Calculated properties

compound, space group, system, measured, theory, remark, result
gas-phase dissociative electron attachment e⁻ + BCl2(NEtMe) → BCl(NEtMe)⁻ + Cl, -, -, -, ωB97M-V//ωB97X-D3(BJ), not checked against measurements, thermochemical threshold at 0 K 4.60 eV
"Si(100)-(2×1), with one H on each dimer atom", -, "reaction Si-H* + SiH(NMe2)3 → Si-SiH(NMe2)2* + HNMe2 (ligand exchange on a hydrogen-ended surface), 1.18 nm² cell", -, HSE06-D3(BJ)//r2SCAN+rVV10, not checked against measurements, "pre-reaction adsorption energy, negative when bound -0.66 eV; E(separated products) − E(separated reactants) -0.12 eV; pre-desorption reaction energy, from separated reactants to adsorbed products -0.47 eV; desorption energy E_des (gaseous product) 0.34 eV"
monoclinic hafnium dioxide, -, "titanium at an interstitial site, total spin moment of 1 μB in the +1 charge state and 0 μB in the 0 charge state", -, r2SCAN + one-dimensional multiphonon theory with HSE06 coupling, "the spin is unsure; near or past the s-wave limit, so it only shows fast capture; such values missed their lab check badly, and real capture can be far faster", "direct nonradiative multiphonon electron capture cross section at room temperature, initial charge state +1 4.6e-13 cm²"
amorphous In-Ga-Zn-O (In:Ga:Zn = 1:3:2), -, "O atom (bonded to 1 Ga and 3 Zn; to 1 Ga and 2 Zn without the defect; 2.69 Å from the defect) at an O vacancy (charge 0; the missing O was bonded to 1 In, 1 Ga and 1 Zn; nearest metals Zn at 1.5 Å, Ga at 1.6 Å, In at 2.5 Å, Ga at 3.1 Å and Ga at 3.1 Å)", -, DFT-r2SCAN, not checked against measurements; a learned potential made the glass; with the core hole its sign may differ, "O 1s XPS binding energy shift (initial-state approximation) referenced to the mean of all O sites in the defect-free film 0.45 eV; O 1s BE shift (initial state only, same atom, defective minus pristine) 0.17 eV"
Ru(0001) (clean surface), -, "dicarbonyl(cyclopentadienyl)(ethyl)ruthenium adsorbed on a full inhibitor layer of (dimethylamino)trimethylsilane (bound by SiMe3(NMe2) → SiC5H14N* + ½ H2; 1.9 per nm²), less one molecule per cell,, 1.57 nm² surface unit cell", -, transition-state theory on rev-vdW-DF2//r2SCAN+rVV10, not checked against measurements; with estimated vibrations, Arrhenius desorption activation energy of the intact molecule at 250 °C 2.84 eV; base-10 logarithm of the rate constant for desorption of the intact molecule in s⁻¹ at 150 °C -13.9; base-10 logarithm of the rate constant for desorption of the intact molecule in s⁻¹ at 250 °C -7.4; base-10 logarithm of the rate constant for desorption of the intact molecule in s⁻¹ at 350 °C -3.0
polar Pca2₁ phase of ZrO2 with 6.25 cat.% La and compensating vacancies on 1.56% of O sites, -, "film orientation (001), biaxial strain -2%, alloy model: one Zr30La2O63 SQS, domain state: single, tensor axes: 1 = long axis, 3 = P direction from the fluorite reference", -, r2SCAN+rVV10, -, C33 (clamped-ion) 423 GPa
iridium monosilicide(101) slab, Pnma, "outer planes as cut: Si/Si/Ir2/Ir at depths of 0.0/0.5/0.7/2.4 Å, axes: 5.6 × 3.3 × 6.3 Å", IrSi (Pnma): work function = 5.08 eV (photoemission in UHV), RPBE//rev-vdW-DF2, not checked against measurements, workfunction 4.95 eV
F-terminated α-cristobalite SiO2(101) (4.9 F/nm²), -, "Cl atom (bonded to Al; one of 3 alike) of intact adsorbed AlCl3, adsorbed at an areal density of 0.61/nm²", -, HSE06 ΔSCF on r2SCAN+rVV10 geometries, not checked against measurements, ΔBE(Cl 2p3/2) vs. Cl bonded to Al in AlCl3(g) -1.29 eV
gaseous SI2, -, name: sulfur diiodide, -, binary-encounter-Bethe (BEB) theory on Hartree-Fock orbitals with an ωB97M-V threshold, not checked against measurements, Maxwellian-averaged ionization rate coefficient at an electron temperature of 2 eV 7.5e-16 m³/s; Maxwellian-averaged ionization rate coefficient at an electron temperature of 3 eV 5.2e-15 m³/s; Maxwellian-averaged ionization rate coefficient at an electron temperature of 5 eV 2.8e-14 m³/s; Maxwellian-averaged ionization rate coefficient at an electron temperature of 10 eV 1.2e-13 m³/s
Zr3Cu4Si6 (zirconium copper silicide), I4/mmm, r2SCAN lattice parameters and atomic positions, -, DFT-HSE06, -, average carrier speed at the Fermi level 7.31 ×10⁵ m/s
W(110) (clean surface), -, "reaction toluidine → C7H8N* + H* (by C-H scission; toluidine = p-toluidine), 1.13 nm² supercell, gas pressure 10 Pa", -, transition-state theory on rev-vdW-DF2//r2SCAN+rVV10, this method missed its lab check on sticking probabilities, "log10 of the site-normalized net reaction rate in s⁻¹ at 150 °C, with competing channels neglected 4.4; log10 of the site-normalized net reaction rate in s⁻¹ at 250 °C, with competing channels neglected 4.3; log10 of the site-normalized net reaction rate in s⁻¹ at 350 °C, with competing channels neglected 4.3; log10 of the site-normalized net reaction rate in s⁻¹ at 450 °C, with competing channels neglected 4.3"
"HBr/rutile SnO2(110), hydroxylated (terminal OH: 4.7 nm⁻², bridging OH: 4.7 nm⁻²)", -, "non-dissociative adsorption, θ = 0.78 nm⁻²", -, RPBE-D3//r2SCAN+rVV10, "not checked against measurements; depends on the slab's thickness; at best metastable, as a reacted form is lower in r2SCAN+rVV10", "electronic adsorption energy ΔE_ads, exothermic negative -0.29 eV"
vapor-phase elimination of atomic H from CH2FCl to give CHFCl, -, -, -, B2GP-PLYP-D3(BJ)//ωB97X-D3(BJ), not checked against measurements, D_0 4.10 eV
native copper oxide modeled as Cu2O(100) with 5.6 bridging OH nm⁻², -, "reaction HfCl4 → HfCl3* + Cl* at a full inhibitor layer of 3-hexyne (bound by hexyne + H* → C6H11*; 2.8 per nm²), less one molecule per cell,, 1.43 nm² surface unit cell", -, r2SCAN+rVV10, not checked against measurements, "reaction energy to the adsorbed products, relative to the separated reactants -1.76 eV"
"m-ZrO2 (010) slab in vacuum (P21/c, 6 cation layers)", -, 1 H2O adsorbed on each surface per 27 Å² cell, -, PBEsol on r2SCAN+rVV10 geometries, not checked against measurements; sensitive to the arrangement of H, magnitude of the vacuum-level offset between the two faces 0.26 eV
amorphous In-Ga-Zn-O (In:Ga:Zn = 3:1:2), -, "Zn atom (bonded to 5 O; 2.81 Å from the defect) at interstitial H (charge -1; as a hydroxyl; nearest metals In at 2.6 Å, In at 2.6 Å, Ga at 2.7 Å, Zn at 2.8 Å and In at 3.1 Å)", -, HSE06 on r2SCAN geometries, "such values missed their lab check; a learned potential made the glass; it may ionize in a larger cell; metals trap two of the electrons, and in HSE06 such forms are almost never as stable as charge +1", ⁶⁷Zn NMR quadrupolar coupling parameter C_Q 27.8 MHz